Simulation summary

compound; symmetry; case; experiment; functional; E_vac − E_CBM [eV]
beta-Ge3N4(0001) surface; -; 4.6 Å film; -; GGA-PBE; 5.67
AlAs2In2P(010) surface; No. 44; 12.5 Å film; -; HSE06@PBE; 3.61
zircon-type LuO4V(110) surface; No. 141; 5.0 Å film; -; HSE; 4.03
rock-salt MgSe(110) surface; -; 7.8 Å film; -; GGA-PBE; 3.84
hexagonal-diamond Ge(0001) surface; -; 16.8 Å film, hydrogen-capped; -; HSE; 4.04
GaIn2N3(100) surface; No. 36; 10.4 Å film; -; GGA-PBE; 4.66
ordered Mg0.2Zn0.8O(100) surface; No. 82; 10.8 Å film; Mg0.2Zn0.8O (P63mc): electron affinity = 3.7 eV (film, UPS and UV-vis Tauc gap); GGA-PBE; 4.51
2H-AlP(10-10) surface; -; 6.7 Å film; -; r2SCAN+rVV10; 3.85